Simulation summary

At the r2SCAN level, monoclinic Ge1 Pt2 Si1 Ta2 in Pm shows a ΔE_f of -0.5 eV per atom.
At the r2SCAN level, trigonal Pt3 Ti2 W1 in P3m1 (remark: doubtful) shows a mean atomic volume of 16 Å³ per atom.
According to r2SCAN+D3(BJ), monoclinic In1 S3 Sn1 in C2/m (on the lattice of InGeS3) has an electron effective mass of 0.29 mₑ.
According to PBEsol, Fe4Al3 in I4/mmm has a magnetic moment per atom of 1.1 μ_B/atom.
According to SevenNet-0 (machine-learned potential), cubic Gd1 H6 Na1 Ru1 in F-43m has a bulk modulus of 68 GPa.
According to HSE06, Rh2RuAl4 in R3m (+1% biaxial strain in the (0001) plane) has a computed band gap of 0.0 eV.
At the PBEsol level, tetragonal Cu1 Ni4 Pt4 in I4/mmm (-1.5% biaxial strain in the (110) plane) shows a unit-cell edge length a of 7.933 Å, a c of 3.614 Å, a ρ of 15.76 g/cm3, an average nearest-neighbour interatomic distance of 2.546 Å, a smallest first-neighbour distance of copper of 2.570 Å and a largest Cu–ligand distance in the first coordination shell of 2.718 Å.
At the LDA level, rhombohedral BaZrO3 (barium zirconium oxide) in R-3 (on the lattice of SrZrO3) shows a computed band gap of 4.2 eV. In the lab, unstrained BaZrO3 (perovskite, Pm-3m) shows a band gap of 5.0 eV (powder, optical spectroscopy).